formula & symmetry & theory & result & experimental value \\
\hline
GaMg$_3$N & Pm-3m & r2SCAN & logarithmic mean energy of the phonons that couple in r2SCAN 23.5 meV; product of λ and the phonons' mean square energy in r2SCAN 315 meV² & - \\
ScCa$_2$AsS$_2$ & I4/mmm & r2SCAN & electron effective mass 0.13 electron masses & - \\
ZnAs2 & P21/c & r2SCAN & electron effective mass 0.17 electron masses & electron mass = 0.35 m_e (monoclinic) \\
NiTiSi & F-43m & r2SCAN & formation energy -0.82 eV per atom & - \\
TlPdNd & P-62m & r2SCAN & density 10.69 g/cm³; energy above competing phases -34 meV/atom; states at Fermi level 0.70 per eV per atom & - \\
BeS$_2$ & Pa-3 & LDA & depth of absorption at 30.4 nm by TDDFT 305.8 nm; depth of absorption at 58.4 nm by TDDFT 11.6 nm; reflectance at 30.4 nm by TDDFT 0.47 %; reflectance at 58.4 nm by TDDFT 23.1 %; depth of absorption at 30.4 nm over that at 58.4 nm 26.3 & - \\
AcCaSb & I4/mmm & PBEsol & logarithmic mean energy of the phonons that couple 9.0 meV; product of λ and the phonons' mean square energy 35 meV² & - \\
silicon dichloride & Pnma & r2SCAN+rVV10 & volume 27.2 Å³ per atom & SiCl2 (C2/c): volume = 30.35 Å³/atom (293 K, diffraction) \\
Sn$_4$Rh$_4$Ca$_3$ & I-43m & r2SCAN & volume 23.1 Å³ per atom & - \\
AlZnPtLi & F-43m & anisotropic Eliashberg theory in PBEsol & superconducting temperature by anisotropic Eliashberg theory 0.1 K & - \\
Na6SnSb & P-6m2 & r2SCAN & density 2.61 g/cm³; energy above competing phases 32 meV/atom; cohesive energy 1.90 eV/atom; states at Fermi level 0.37 per eV per atom & - \\
UBa$_3$O$_6$ & P2$_1$/c & r2SCAN & magnetic moment 0.00 μB per atom & - \\